DFT results

[PBE+D3] lithium oxide (Li2O) (Fm-3m), -1.2% biaxial strain in the (111) plane: volume = 8 Å³ per atom; vs expt.: unstrained Li2O (Fm-3m): volume 8.26 Å³/atom (diffraction)
[Stillinger-Weber (force field)] sphalerite (zinc sulphide), -0.75% uniaxial strain along [111]: volume = 20 Å³ per atom; vs expt.: unstrained ZnS (F-43m): volume 19.09 Å³/atom (diffraction)
[PET-MAD-S 1.6 (machine-learned potential)] niobium arsenide (NbAs) (P6_3/mmc): volume = 18 Å³ per atom; vs expt.: NbAs (I41md): volume 17.39 Å³/atom (diffraction)
[DFT-r2SCAN] aluminum arsenide (AlAs): volume = 23 Å³ per atom; vs expt.: volume 22.67 Å³/atom (diffraction)
[DFT-PBEsol] kotulskite (PdTe) (P63/mmc), at 3 GPa: volume = 21 Å³ per atom; vs expt.: PdTe (P63/mmc) at ambient pressure: volume 21.17 Å³/atom (diffraction)
[DFT-PBE] A7 antimony, -1% biaxial strain in the (0001) plane: volume = 32 Å³ per atom; vs expt.: unstrained Sb (R-3m): volume 29.96 Å³/atom (4 K, diffraction)
[DFT-PBEsol] cadmium telluride (CdTe): volume = 34 Å³ per atom; vs expt.: volume 34.01 Å³/atom (diffraction)
[PET-OMAD-S (machine-learned potential)] AlB2-type vanadium diboride (P6/mmm), +0.75% uniaxial strain along [11-20]: volume = 8 Å³ per atom; vs expt.: unstrained VB2 (P6/mmm): volume 7.82 Å³/atom (diffraction)
[DFT-PBEsol] chalcopyrite CdSnAs2 (I-42d): volume = 28 Å³ per atom
[DFT-PBE] molybdenum diphosphide (MoP2) (P6/mmm): volume = 14 Å³ per atom
[GFN1-xTB (tight binding)] fcc titanium, at 12 GPa: volume = 17 Å³ per atom; vs expt.: Ti (P63/mmc) at ambient pressure: volume 17.66 Å³/atom (diffraction)
[rSCAN] CsAu (Pm-3m): volume = 39 Å³ per atom; vs expt.: volume 38.71 Å³/atom (diffraction)
[DFT (LDA)] copper(I) oxide (Cu2O) (Pn-3m), +0.5% biaxial strain in the (001) plane: volume = 12 Å³ per atom; vs expt.: unstrained Cu2O (Pn-3m): volume 12.97 Å³/atom (diffraction)
[GFN1-xTB (tight binding)] zinc-blende SiGe: volume = 23 Å³ per atom
[DFT-r2SCAN] Al1 B2 N2 P1 (P3m1), -3% biaxial strain in the (0001) plane: volume = 9 Å³ per atom
[DFT-r2SCAN] β-sodium azide, -1.6% biaxial strain in the (0001) plane: volume = 14 Å³ per atom
[DFT-PBE] fluorite-type AuGa2, +3% uniaxial strain along [001]: volume = 20 Å³ per atom; vs expt.: unstrained AuGa2 (Fm-3m): volume 18.57 Å³/atom (diffraction)
[DFT (LDA)] B2 ScRh (Pm-3m): volume = 16 Å³ per atom; vs expt.: volume 16.45 Å³/atom (diffraction)
[DFT-r2SCAN] Li2AlZn (F-43m), 1 + 1 superlattice: volume = 15 Å³ per atom
[DFT-PBEsol] delafossite LaCuO2 (R-3m), at 8 GPa: volume = 17 Å³ per atom; vs expt.: LaCuO2 (R-3m) at ambient pressure: volume 18.10 Å³/atom (diffraction)
[RPBE] B2NP (P3m1): volume = 9 Å³ per atom
[DFT-r2SCAN] cubic KTO, -2% biaxial strain in the (001) plane: volume = 12 Å³ per atom; vs expt.: unstrained KTaO3 (Pm-3m): volume 12.69 Å³/atom (298 K, diffraction)
[PET-OMat-S (machine-learned potential)] Li1 Na1 Se1 (F-43m): volume = 23 Å³ per atom
[DFT-r2SCAN] zinc-blende SnGe, -1.5% biaxial strain in the (001) plane: volume = 28 Å³ per atom
[optB86b-vdW] cubic Laves phase YIr2: volume = 18 Å³ per atom; vs expt.: volume 17.75 Å³/atom (diffraction)
[MACE-MPA-0 (machine-learned potential)] Nb2MoCN2 (P-6m2): volume = 11 Å³ per atom
[DFT-PBE] L12 scandium trialuminide, at 15 GPa: volume = 15 Å³ per atom
[DFT-PBEsol] rock-salt sodium fluoride (Fm-3m), at 4.5 GPa: volume = 11 Å³ per atom; vs expt.: NaF (Fm-3m) at ambient pressure: volume 12.49 Å³/atom (341 K, diffraction)
[Stillinger-Weber (force field)] zinc selenide (ZnSe), at 1.5 GPa: volume = 22 Å³ per atom; vs expt.: ZnSe (F-43m) at ambient pressure: volume 22.76 Å³/atom (diffraction)
[PW91] Pt2In3 (P-3m1): volume = 21 Å³ per atom
[DFT-PBEsol] Ga1 Rh3 Y1 (Pm-3m): volume = 18 Å³ per atom
[DFT-PBEsol] C2 Hf1 Si1 (P-4m2), -1% uniaxial strain along [100]: volume = 13 Å³ per atom